DFT results

formula, symmetry, case, theory, result, measured
Tl2BiAsSnS6, P3, -, DFT (LDA), a-axis lattice constant 6.619 Å; c 7.248 Å; volumetric mass density 6.060 g/cm³; average nearest-neighbor distance ⟨dNN⟩ 2.559 Å, -
beta-Fe2PO5, -, at a pressure of 10 GPa, DFT-r2SCAN, a-axis lattice constant 5.275 Å; c 12.16 Å; volumetric mass density 4.369 g/cm³; average nearest-neighbor distance ⟨dNN⟩ 1.702 Å; shortest O–neighbor distance in the first coordination shell 1.515 Å; distance from O to its farthest first-shell neighbor 2.013 Å, "Fe2PO5 (α, Pnma) at ambient pressure: density 4.039 g/cm³ (single crystal); Fe2PO5 (β, I41/amd) at ambient pressure: a = 5.336, c = 12.457 Å"
hcp zinc, -, (11-20) plane strained biaxially by +2.25%, DFT-PBEsol, a-axis lattice constant 2.648 Å; c 4.879 Å; volumetric mass density 7.446 g/cm³; average nearest-neighbor distance ⟨dNN⟩ 2.587 Å; shortest Zn–neighbor distance in the first coordination shell 2.587 Å; distance from Zn to its farthest first-shell neighbor 2.894 Å, "unstrained Zn (distorted hcp, P63/mmc): density 7.14 g/cm³ (298 K); unstrained Zn (hcp, P63/mmc): a = 2.67, c = 4.966 Å"
Nb2BiAuO6, Pmm2, -, DFT-PBEsol, a-axis lattice constant 3.666 Å; lattice constant b 7.601 Å; c 4.653 Å; volumetric mass density 8.808 g/cm³; average nearest-neighbor distance ⟨dNN⟩ 2.055 Å, -
SrNb2O6 (strontium metaniobate), P4/mmm, (001) plane strained biaxially by +0.75%, DFT-PBEsol, a-axis lattice constant 3.954 Å; c 7.921 Å; volumetric mass density 4.954 g/cm³; average nearest-neighbor distance ⟨dNN⟩ 2.048 Å; shortest Sr–neighbor distance in the first coordination shell 2.703 Å; distance from Sr to its farthest first-shell neighbor 2.796 Å, "unstrained SrNb2O6 (monoclinic, P21/c): density 5.11 g/cm³ (298 K)"
Heusler AlRu2Nb, -, -, DFT-PBEsol, a-axis lattice constant 6.123 Å; volumetric mass density 9.320 g/cm³; average nearest-neighbor distance ⟨dNN⟩ 2.651 Å; shortest Ru–neighbor distance in the first coordination shell 2.651 Å; distance from Ru to its farthest first-shell neighbor 2.651 Å, "a = 6.15 Å (295 K, powder X-ray diffraction)"
Ga2In3P4As, R3m, -0.75% [0001] uniaxial strain, DFT-PBE, a-axis lattice constant 4.128 Å; c 50.15 Å; volumetric mass density 4.594 g/cm³; average nearest-neighbor distance ⟨dNN⟩ 2.468 Å; shortest As–neighbor distance in the first coordination shell 2.513 Å; distance from As to its farthest first-shell neighbor 2.659 Å, -
TaS2 (tantalum disulfide), -, 2D slab, DFT-PBEsol, a-axis lattice constant 3.331 Å; average nearest-neighbor distance ⟨dNN⟩ 2.461 Å; vertical distance between the top and bottom atoms 3.070 Å, -
HgCd5S3Se3, Cm, (001) plane strained biaxially by +2%, DFT-PBEsol, a-axis lattice constant 15.90 Å; lattice constant b 4.311 Å; c 9.814 Å; volumetric mass density 5.622 g/cm³; average nearest-neighbor distance ⟨dNN⟩ 2.569 Å; shortest Se–neighbor distance in the first coordination shell 2.626 Å, -
AlGaIn4P6, Cm, +3% [100] uniaxial strain, DFT-PBEsol, a-axis lattice constant 18.22 Å; lattice constant b 4.008 Å; c 8.025 Å; volumetric mass density 4.321 g/cm³; average nearest-neighbor distance ⟨dNN⟩ 2.464 Å; shortest P–neighbor distance in the first coordination shell 2.395 Å, -
Nb4C3Si, P6_3/mmc, -, DFT-PBEsol, a-axis lattice constant 3.151 Å; c 22.88 Å; volumetric mass density 7.355 g/cm³; average nearest-neighbor distance ⟨dNN⟩ 2.251 Å, -
ScCoF5, Cmcm, -, PBE+U, a-axis lattice constant 3.895 Å; lattice constant b 10.37 Å; c 10.11 Å, -
PdMn3K2O6, R-3m, -, PBE+U, a-axis lattice constant 6.323 Å; c 18.27 Å, -
Cu2ZnSnS4 (CZTS), I-42m, -1% [001] uniaxial strain, DFT-PBE, a-axis lattice constant 5.488 Å; c 10.86 Å; volumetric mass density 4.461 g/cm³; average nearest-neighbor distance ⟨dNN⟩ 2.344 Å; shortest Zn–neighbor distance in the first coordination shell 2.373 Å; distance from Zn to its farthest first-shell neighbor 2.373 Å, "unstrained Cu2ZnSnS4 (I-42m): a = 5.434, c = 10.856 Å (single crystal, single-crystal diffraction); unstrained Cu2ZnSnS4 (kesterite, I-42m): density 4.567 g/cm³ (powder, X-ray density, X-ray diffraction)"
La2MgSiO6, P4/mmm, -, DFT-r2SCAN, a-axis lattice constant 3.828 Å; c 7.534 Å; volumetric mass density 6.410 g/cm³; average nearest-neighbor distance ⟨dNN⟩ 1.985 Å, -
MgK2F4, I4/mmm, -, DFT-PBEsol, a-axis lattice constant 3.965 Å; c 13.10 Å; volumetric mass density 2.879 g/cm³; average nearest-neighbor distance ⟨dNN⟩ 2.168 Å, "a = 3.973, c = 13.172 Å (298 K, powder X-ray diffraction), density 2.88 g/cm³ (pycnometry)"